We ran PET-OMat, harmonic, on a structure that the potential relaxed and DFT didn't on potassium lead chloride (KPb$_{2}$Cl$_{5}$) in P2$_{1}$/c, no. 14 (remark: it relaxed far from the starting structure; without LO-TO splitting) and found that its highest-frequency Γ mode without LO–TO splitting is 205 cm⁻¹.
When Fe2As in P4/nmm is calculated with vdW-DF2, the E$_{f}$ is 0.10 eV/atom.
When Yb2Ti2O7 in Fd-3m is calculated with revPBE, the polycrystalline shear modulus G is 87.4 GPa, the Young's modulus of a randomly oriented polycrystal is 222 GPa, the orientation-averaged Poisson's ratio is 0.271, the c$_{11}$ is 294 GPa, the c$_{12}$ is 95.7 GPa and the c$_{13}$ is 95.7 GPa.
We ran revPBE on Na2Ti3O7 in P21/m and found that its a is 8.757 angstrom, its cell parameter along the b axis is 3.834 angstrom, its cell length c is 9.318 angstrom and its lattice angle β is 101.70 deg.
When hexagonal vanadium diboride is calculated with BLYP, the E$_{f}$ is -0.62 eV/atom. As measured, it has a formation enthalpy of -212.1 kJ/mol, or -0.7328 eV/atom (298 K, solute-solvent drop calorimetry).
When cubic trihafnium tetranitride in I-43d, no. 220 is calculated with rVV10, the E$_{f}$ is -1.61 eV/atom.
When rock salt sodium fluoride in Fm-3m, no. 225 is calculated with GGA-PBEsol, the E$_{f}$ is -2.70 eV/atom. In the lab, it shows a formation enthalpy of -575.4 kJ/mol (298 K, NIST-JANAF thermochemical tables).
When NiTa2O6 in P42/mnm is calculated with HSE06+D3 (remark: D3 may have made this false), the a is 4.698 angstrom and the cell length c is 9.068 angstrom. In experiments on it, a = 4.71, c = 9.12 Å (tetragonal, FeTa2O6 type).
When triniobium octabromide (Nb$_{3}$Br$_{8}$) in R-3m, no. 166 is calculated with revTPSS (remark: it relaxed far from the starting structure), the E$_{f}$ is -0.98 eV/atom.
We ran BLYP on rock salt europium monoselenide and found that its c$_{33}$ is 92.6 GPa, its c$_{44}$ is 22.7 GPa and its c$_{66}$ is 22.7 GPa. As measured, it has a C44 of 22.8 GPa (NaCl type, single crystal).
When chalcopyrite zinc tin diarsenide (geometry: r2SCAN-rVV10) is calculated with G₀W₀@r2SCAN, plus r2SCAN's shift by spin-orbit coupling, the theoretical band gap is 0.58 eV. Experimentally, it has a band gap of 0.59 eV (single crystal).
We ran PBE+D3 on La4Cu6MnS10 in P-1 (remark: D3 may have made this false) and found that its local spin moment on Mn is 4.09 μB.
We ran r2SCAN+D4 on zirconium trisulphide (ZrS$_{3}$) in P2$_{1}$/m, no. 11 and found that its E$_{f}$ is -1.44 eV/atom. In the lab, it shows a formation enthalpy of -619.8 kJ/mol (powder, assessed value from Chemical Thermodynamics of Zirconium).
We ran r2SCAN+rVV10 on LiCu3TiS4 in P-43m and found that its a is 5.444 angstrom. When it is measured, a = 5.506 Å (single crystal, 293 K, single-crystal X-ray diffraction).
We ran vdW-DF2 on B2 titanium nickelide in Pm-3m, no. 221 and found that its E$_{f}$ is -0.38 eV/atom. Measurements on TiNi (Pm-3m) find a formation enthalpy of -67 kJ/mol (B2).
When buetschliite (K$_{2}$Ca(CO$_{3}$)$_{2}$) is calculated with r2SCANh, the theoretical band gap is 6.05 eV.
When B1 rubidium chloride is calculated with revPBE+D3, the a is 6.666 angstrom. In experiments on RbCl (Fm-3m), a = 6.54 Å.
We ran PET-OMat (a learned potential that was trained on PBE), at its own relaxed structure and not DFT's on A15 Mo$_{3}$Al in Pm-3n, no. 223 and found that its average volume per atom is 15.2 Å^3/atom.
When DyCuGe in P6$_{3}$mc, no. 186 is calculated with revPBE, the longitudinal sound velocity is 4.20 km/s, the transverse acoustic velocity is 2.45 km/s and the T$_{D}$ is 296 K.
We ran optB86b-vdW on Sc$_{5}$Sn$_{3}$ in P6$_{3}$/mcm, no. 193 and found that its magnetic moment is 0.00 μB per atom.
When Cr$_{23}$C$_{6}$ in Fm-3m, no. 225 is calculated with GGA-PBE, the magnetic moment is 0.00 μB per atom.
When TlHgCl$_{3}$ in Pnma, no. 62 is calculated with HSEsol, the a is 9.194 angstrom, the cell parameter along the b axis is 4.317 angstrom and the cell length c is 13.924 angstrom. When TlHgCl3 (Pnma) is measured, a = 9.16, b = 4.355, c = 14.04 Å (powder X-ray diffraction, on the paper's own axes).
We ran r2SCANh on NaCl-type sodium iodide and found that its T$_{D}$ is 169 K. When it is measured, the Debye temperature is 164 K (calorimetric, near 0 K, from T^3 law).
When Ba$_{5}$In$_{4}$Te$_{4}$S$_{7}$ in Imm2, no. 44 (geometry: r2SCAN-rVV10) is calculated with evGW0, the theoretical band gap is 2.71 eV. As measured, it has a band gap of 2.13 eV (optical absorption edge).
We ran rVV10 on SrBi$_{2}$O$_{6}$ in P-31m, no. 162 and found that its average volume per atom is 16.5 Å^3/atom. In experiments on it, the volume is 15.77 Å³/atom (diffraction).
When intermetallic SmPd2Al3 in P6/mmm is calculated with OFR2, the average volume per atom is 17.5 Å^3/atom. In experiments on it, the volume is 17.76 Å³/atom (diffraction).
When nickel sulphate (NiSO$_{4}$) in Cmcm, no. 63 (after r2SCAN+U structural relaxation) is calculated with RPA, the cohesive energy E$_{coh}$ is 4.17 eV/atom.
We ran optB86b-vdW on chromium heminitride (Cr$_{2}$N) in P-31m, no. 162 and found that its average volume per atom is 9.5 Å^3/atom. In experiments on Cr2N (P-31m), the volume is 9.97 Å³/atom (diffraction).
We ran r2SCAN0 on L10 PtHg and found that its a is 2.991 angstrom and its cell length c is 3.872 angstrom. In experiments on it, a = 2.971, c = 3.825 Å (diffraction).
When chalcopyrite copper indium ditelluride is calculated with optB86b-vdW, the polycrystalline shear modulus G is 18.7 GPa, the Young's modulus of a randomly oriented polycrystal is 49.5 GPa, the orientation-averaged Poisson's ratio is 0.321, the c$_{11}$ is 61.6 GPa, the c$_{12}$ is 39.2 GPa and the c$_{13}$ is 38.2 GPa. When it is measured, the Young's modulus is 64 GPa (chalcopyrite, ultrasound) and the Poisson's ratio is 0.313.
We ran GGA-PBEsol on ytterbium(III) phosphate (YbPO$_{4}$) in I4$_{1}$/amd, no. 141 (remark: the same as without the splitting, since it is a metal in PBEsol) and found that its highest zone-center phonon frequency with LO-TO splitting is 1030 cm⁻¹.
When fluorite thorium oxide is calculated with r²SCAN, the E$_{f}$ is -4.19 eV/atom. As measured, ThO2 (Fm-3m) has a formation enthalpy of -293 kcal/mol (fluorite, 298 K).